Q: What does DFT-r2SCAN give for Rb2MgCdF6 [P4/mmm]?
A: The magnetic moment is 0.0 μB/atom.

Task: estimate the DFT-PBE result for KTbSe4 [P4/nbm] (remark: 4f levels left out).
Answer: calculated energy gap 0.4 eV
In the lab, KTbSe4 (P4/nbm) shows a band gap of 1.65 eV (UV-vis reflectance).

Q: What does r²SCAN+rVV10 give for BaPb3I8 [R-3m]?
A: The mean atomic volume is 44 A^3/atom.

Task: estimate the DFT (LDA) result for LiAl(SO4)2 [P-4] (compare: mixture).
Answer: V_0 (LDA) 14.05 A^3/atom and LDA formation energy -2.134 eV per atom

Q: What does DFT-r2SCAN give for B1 PbTe?
A: The magnetic moment is 0.0 μB/atom.

Q: What does DFT-r2SCAN give for Li12O5N2 [Pmmm]?
A: The maximum on-site magnetic moment is 0.35 μ_B, the magnetisation μ_0M is 0.00 T and the ferromagnetic stabilization energy relative to the lowest competing magnetic order is -84.3 meV per magnetic atom.

Q: What does DFT-r2SCAN give for BiCuS2 [P-3m1]?
A: The heat of formation is -0.3 eV per atom.
Measurements on BiCuS2 (Pnma) find a formation enthalpy of -138.2 kJ/mol, or -0.3581 eV/atom (298 K, EMF).

Q: What does r²SCAN0 give for cubic perovskite CsSrCl3?
A: The calculated minimum direct energy gap is 7.65 eV, the crystallographic density D_x is 2.99 g cm⁻³ and the formation energy ΔE_cp relative to the most competing phases is 15 meV per atom.

Task: estimate the DFT-r2SCAN result for KSrRh4As4 [P4/mmm].
Answer: crystallographic density D_x 6.73 g cm⁻³, formation energy ΔE_cp relative to the most competing phases 8 meV per atom, cohesive energy E_c 4.38 eV per atom and DOS at the Fermi level 0.54 per eV per atom

Task: estimate the DFT-r2SCAN result for NaIO3 [Pnma].
Answer: calculated minimum direct energy gap 4.43 eV

Q: What does DFT-PBE give for CuFeF5 [P-1]?
A: The heat of formation is -1.9 eV per atom.

Task: estimate the r²SCAN+rVV10 result for HgCl2 [Pnma].
Answer: mean atomic volume 26 A^3/atom
In experiments on HgCl2 (Pnma), the volume is 27.37 Å³/atom (diffraction).

Q: What does r²SCAN+rVV10 give for HoInS3 [R32] (remark: 4f moments left out)?
A: The magnetic moment is 0.0 μB/atom.

Task: estimate the r²SCAN+rVV10 result for Cs4SrBi2 [P42/mcm].
Answer: magnetic moment 0.0 μB/atom

Q: What does DFT-r2SCAN give for SrNiRhSi2 [I-4m2]?
A: The rigidity modulus is 43 GPa and the Young modulus is 109 GPa.

Task: estimate the DFT-r2SCAN result for Cs2LiPO4 [Cmc21].
Answer: mean atomic volume 18 A^3/atom

Q: What does DFT-HSE06 give for Ni2O3 [R-3]?
A: The calculated energy gap is 2.4 eV.

Q: What does DFT-r2SCAN give for LaFeAs2 [P4/nmm]?
A: The mean atomic volume is 21 A^3/atom.

Q: What does PBE against the same mixture give for Na6MgS4 [P63mc] (compare: mixture)?
A: The PBE energy relative to the mixture of competing phases is 4 meV per atom.

Q: What does DFT-r2SCAN give for Sr3Zn2Ge2 [Immm]?
A: The mean atomic volume is 28 A^3/atom.

Q: What does r²SCANh give for Lu3AlO6 [R-3]?
A: The calculated energy gap is 5.9 eV.

Q: What does HSEsol give for ZrICl [Pnma]?
A: The calculated minimum direct energy gap is 1.04 eV, the calculated E_gap with SO coupling is 1.02 eV, the crystallographic density D_x is 5.05 g cm⁻³ and the formation energy ΔE_cp relative to the most competing phases is 42 meV per atom.

Q: What does DD-r²SCANH with spin-orbit coupling give for BaZnP2O7 [C2]?
A: The calculated energy gap is 8.6 eV.

Task: estimate the r²SCAN+U result for NiCoAl2O6 [R3].
Answer: rigidity modulus 129 GPa and Young modulus 326 GPa